- Mo2Se3Te in Pmn2_1: DFT-LDA calculated energy gap 0.7 eV [experiment: Mo2Se3Te (alloy, P63/mmc): optical gap 1.42 eV (1 layer, photoluminescence peak)]
- LaY3O6 in R3, under biaxial strain of -1.2% in the (0001) plane: HSE06@PBE calculated energy gap 6.1 eV
- wurtzite aluminium phosphide in P6_3mc: revPBE calculated energy gap 2.0 eV [experiment: AlP (F-43m): band gap 2.45 eV (300 K, indirect absorption edge)]
- AlGaN2 in P3m1: r²SCAN+rVV10 calculated energy gap 3.4 eV
- GaPO4 in C2221, +0.8% uniaxial strain along [010]: B3LYP calculated energy gap 6.7 eV [experiment: unstrained GaPO4 (P3121): band gap 7.1 eV]
- CrTiNbN3 in P-3m1, [0001] axis strained uniaxially by +3.6%: WC calculated energy gap 0.0 eV
- InBP2 in P-3m1: r²SCAN+rVV10 calculated energy gap 0.0 eV
- NbWCSi in P4/mmm: DFT (PBE) calculated energy gap 0.0 eV
- TiSnS4, atomically thin sheet: HSEsol calculated energy gap 0.8 eV
- InAl2N3 in P3m1, -4.5% biaxial strain in the (0001) plane: DFT (PBEsol) calculated energy gap 0.8 eV
- CaCd2ZnO4 in Pm: DFT (PBE) calculated energy gap 0.7 eV
- AlInN2 in R-3m, [0001] axis strained uniaxially by +1.5%: HSE06@PBE calculated energy gap 3.1 eV [experiment: Al0.5In0.5N (alloy, wurtzite, P63mc): optical gap 2.56 eV (film, sputtered on sapphire, degenerate n-type 10^20-10^21 cm-3, Burstein-Moss shifted)]
- β-Li2TiO3 in C2/c, +2% biaxial strain in the (100) plane, other dimensions held: DFT (PBE) calculated energy gap 3.1 eV
- Ga2PAs in Pmn2_1, +2% biaxial (001) strain at constant perpendicular cell length: PBE+D3(BJ) calculated energy gap 0.7 eV [experiment: unstrained Ga2PAs (alloy, F-43m): band gap 2.0 eV (300 K)]
- nevskite (bismuth monoselenide), under biaxial strain of -1% in the (0001) plane: r²SCAN+D3(BJ) calculated energy gap 0.0 eV
- Y6InAlN8 in C2/m: LAK calculated energy gap 1.3 eV
- Bi2Te2S, atomically thin sheet, under an in-plane biaxial strain of +1%: GLLB-SC calculated energy gap 1.6 eV
- ZnIn5 in R32, under biaxial strain of +1% in the (0001) plane: r2SCAN meta-GGA calculated energy gap 0.0 eV
- Pd3PtGe2Si2 in Pm, uniaxial ε_[100] = +1%, ε_⊥ = 0: DFT (PBEsol) calculated energy gap 0.0 eV
- CuPt-ordered GaAlAs2 in R3m: DFT (PBEsol) calculated energy gap 0.8 eV
- Be2Zn2STe3 in Cm, under biaxial strain of +1% in the (001) plane: HSE06@PBE calculated energy gap 2.1 eV
- bismuth(III) sulfide (Bi2S3) in R-3m, +1.5% biaxial (0001) strain at constant perpendicular cell length: GW (G₀W₀@PBE) calculated energy gap 1.1 eV [experiment: unstrained Bi2S3 (orthorhombic, Pnma): band gap 1.25 eV]
- WCr3O12 in Pm: HSE06 hybrid DFT calculated energy gap 2.3 eV
- aluminium chloride (AlCl3) in C2/m: DFT (PBEsol) calculated energy gap 5.0 eV
- TiZr3O8 in I4/mmm: DFT (PBE) calculated energy gap 1.7 eV
- InGaAl3N5 in R3m, +2% biaxial (0001) strain at constant perpendicular cell length: r2SCAN meta-GGA calculated energy gap 1.6 eV
- Ba3Ti2SnO9 in Cmmm, under biaxial strain of +0.75% in the (010) plane: DFT (PBEsol) calculated energy gap 2.3 eV
- silicon (Si): GW (G₀W₀@PBE) calculated energy gap 1.1 eV [experiment: band gap 1.17 eV (diamond cubic, 0 K, literature experimental gap versus temperature)]
- MoSSe in P-6m2, ordered, space group P-6m2, 30% unlike pairs: HSE06@PBE calculated energy gap 1.2 eV [experiment: MoSSe (P3m1): optical gap 1.68 eV (film, 1 layer, photoluminescence)]
- CsCl-type TiRu, [001] axis strained uniaxially by +2%: DFT (PBEsol) calculated energy gap 0.0 eV [experiment: unstrained TiRu (B2, Pm-3m): band gap 0 eV (a metal, no gap)]
- TiO2(B) in C2/m: MS2 calculated energy gap 3.1 eV [experiment: band gap 3.0 eV (TiO2 (B), n-type)]
- scandium aluminate (ScAlO3) in R3c: MS2 calculated energy gap 5.2 eV